crystal & space group & system & theory & remark & result & expt. \\
\hline
Ta$_{2}$NbC$_{3}$ & Immm, No. 71 & - & DFT-r2SCAN & - & mean atomic volume 11.2 Å3/atom & - \\
Ca2YMg2Ge2O8(AsO4) & I41/acd & ion: Mn2+, site: Mg & a hybrid's calculation of manganese's light (HSE06 ΔSCF on r2SCAN+U's structure, scaled to measurement) & - & Mn²⁺ emission energy 1.63 eV & - \\
wurtzite beryllium telluride & - & gap: HSE06, wavelength: 498, thickness: 500 & r2SCAN with spin-orbit coupling, by independent particles and with the shift to HSE06's gap & - & difference in optical absorption threshold between polarizations including spin-orbit interaction 0.12 eV; α at 498 nm with spin–orbit interaction 0 per μm; upper limit of solar power conversion efficiency (PCE) for a 500 nm film with SOC included 0.2 %; ε$_{∞}$ (IPA+SOC) 6.79; Abbe number including spin–orbit coupling 15.2 & - \\
MoTeO$_{6}$ (102) surface & P2$_{1}$, No. 4 & - & r2SCAN+U & - & valence band maximum below the vacuum level 8.41 eV & - \\
CaTi$_{2}$N$_{3}$ & P-3m1, No. 164 & - & the RPA on formation and cohesion (on r2SCAN's orbitals) & from hcp Ti & formation energy from exact exchange plus RPA correlation (EXX+RPA) -1.54 eV per atom & - \\
Hg(NO$_{3}$)$_{2}$ & Pa-3, No. 205 & - & r2SCAN+D4 & - & shear modulus 8 GPa; E-modulus 23 GPa & - \\
Sr$_{3}$GaN$_{3}$ & P6$_{3}$/m, No. 176 & - & r2SCAN+rVV10 & - & crystallographic density D$_{x}$ 4.70 g cm⁻³; energy above the convex hull of competing phases -27 meV/atom; energy of cohesion 4.18 eV per atom & density 4.616 g/cm³ (hexagonal, 235 K, calculated from X-ray cell) \\
Cs$_{2}$KYH$_{6}$ & Fm-3m, No. 225 & gap: HSE06, wavelength: 589, thickness: 500 & an independent-particle absorption spectrum (r2SCAN, shifted to HSE06's gap) & - & calculated optical absorption edge minus bandgap 0.00 eV; refractive index at 589 nm 1.75; double refraction for 589 nm light 0.000 & - \\
rhombohedral Bi2Li2RbSbTe3Se3 & R3m & spin polarisation off & r2SCAN+rVV10 & - & mean atomic volume 30.7 Å3/atom & - \\
CuSb$_{2}$ & Pnnm, No. 58 & - & DFT-r2SCAN & - & mean atomic volume 23.1 Å3/atom & - \\
CaN$_{9}$ & P-1, No. 2 & - & DFT-r2SCAN & - & shear modulus 6 GPa; E-modulus 18 GPa & - \\
Ti2GaN & P63/mmc & - & DFT-r2SCAN & - & formation enthalpy -1.33 eV per atom & - \\